{"compound": "orthorhombic copper monotelluride", "method": "r2SCAN+D3(BJ)", "a [Å]": 3.219, "unit-cell edge length b [Å]": 3.956, "lattice constant c [Å]": 7.040, "experimental value": "a = 3.155, b = 4.092, c = 6.956 Å (diffraction, on the paper's own axes)"}
{"compound": "HfSe2", "space_group": "C2/m", "method": "DFT-LDA", "mean atomic volume [A^3/atom]": 23}
{"compound": "BaPbN2C2S2Cl2", "space_group": "Pm", "method": "rev-vdW-DF2", "mean atomic volume [A^3/atom]": 22}
{"compound": "Ti", "space_group": "Fm-3m", "system": "neutral Ti interstitial, 36-atom cell", "method": "DFT (PBEsol)", "density of states within about 0.4 eV of the Fermi energy [states/eV per atom]": 1.575}
{"compound": "Fe3Sn", "system": "(0001)-oriented film, ~8 Å thick", "method": "PW91", "electron work function [eV]": 4.6}
{"compound": "SrSi2", "space_group": "P-3m1", "system": "(11-20) surface, 7.9 Å film", "method": "vdW-DF-cx", "electron work function [eV]": 3.3}
{"compound": "chalcopyrite BeSiAs2", "system": "S-for-As substitution, on 1 of 16 sublattice sites", "method": "HSE06 hybrid DFT", "computed widest band gap in the vicinity of the Fermi level [eV]": 1.422, "computed E_gap (HOMO-LUMO) [eV]": 0.000}
{"compound": "α-tin selenide", "space_group": "Pnma", "method": "rev-vdW-DF2", "a [Å]": 11.71, "unit-cell edge length b [Å]": 4.208, "lattice constant c [Å]": 4.439, "experimental value": "a = 11.518, b = 4.162, c = 4.444 Å (orthorhombic Pnma layered, 295 K, Pnma setting, X-ray diffraction, on the paper's own axes)"}
{"compound": "Al4SiO8", "space_group": "C2/m", "system": "N substituting for O (next to 4 Al), 6.25% N", "method": "PBEsol+D3", "net μ_spin per cell [μB]": 1, "maximum atom-resolved spin moment [μB]": 0.239}
{"compound": "Co2HfSi2", "space_group": "I4/mmm", "method": "PW91", "density of states within about 0.4 eV of the Fermi energy [states/eV per atom]": 0.542}
{"compound": "In3PSb2", "space_group": "Imm2", "system": "(010) surface, film 20.1 angstroms in thickness", "method": "HSE06+D3(BJ)", "E_vac − E_VBM [eV]": 4.9}
{"compound": "Tl3InGa2C3", "space_group": "P-62m", "method": "MACE-MPA-0 (machine-learned potential)", "remark": "doubtful: it relaxed to a cell whose proportions differ from the given one's by over 8%", "lowest zone-center optical phonon frequency (negative if imaginary) [cm-1]": -105.3}
{"compound": "BaSrCl4", "space_group": "P4/mmm", "system": "(101) surface, 4.1 Å film", "method": "DFT (PBE)", "remark": "doubtful: it includes the strain energy of another functional's geometry", "surface energy γ [J/m2]": 0.1}
{"compound": "alpha-tin monoxide", "method": "r2SCAN+rVV10", "density of states within about 0.2 eV of the Fermi energy [states/eV per atom]": 0.034}
{"compound": "VTaC2", "space_group": "R-3m", "system": "(10-10) surface, film 5.3 angstroms in thickness", "method": "DFT (PBEsol)", "average nearest-neighbour interatomic distance [Å]": 1.964, "film thickness measured between the outermost atomic centers [Å]": 4.238, "shortest nearest-neighbor distance [Å]": 1.893}
{"compound": "NaAgO", "space_group": "I4/mmm", "system": "(110) surface, film 19.9 angstroms in thickness", "method": "DFT (PBEsol)", "surface energy γ [J/m2]": 0.3}
{"compound": "TiRuO4", "space_group": "Cmmm", "system": "(010) surface, 6.7 Å film", "method": "DFT (PBE)", "net spin moment [μB per atom]": 0.3}
{"compound": "MnP-type nickel germanide", "system": "(100) surface, film 10.6 angstroms in thickness", "method": "DFT (PBEsol)", "surface energy γ [J/m2]": 2.0}
{"compound": "M'-type lutetium tantalate", "system": "(010) surface, film 5.4 angstroms in thickness", "method": "DFT (PBEsol)", "electron affinity χ [eV]": 3.2}
{"compound": "ZrMoS4", "space_group": "P-6m2", "system": "neutral S-on-Mo antisite, simulation box of 54 atoms", "method": "r2SCAN meta-GGA", "density of states within about 0.4 eV of the Fermi energy [states/eV per atom]": 0.261}
{"compound": "GaAl4P3Sb2", "space_group": "R3m", "system": "(11-20) surface, film 8.1 angstroms in thickness", "method": "DFT (PBE)", "electron affinity χ [eV]": 4.3}
{"compound": "Ga2PAs", "space_group": "Pmn21", "method": "DFT (PBE)", "mean atomic volume [A^3/atom]": 23}
{"compound": "TiSnSe4", "space_group": "P3m1", "system": "neutral Se-on-Sn antisite, 24-atom simulation cell, with respect to the elemental phases", "method": "optB88-vdW", "remark": "doubtful: it includes the strain energy of another functional's geometry", "formation enthalpy [eV]": 1.3}
{"compound": "LaPt2GeSi", "space_group": "P4/nmm", "system": "(100) surface, 4.4 Å film", "method": "DFT (PBE)", "electron work function [eV]": 4.1}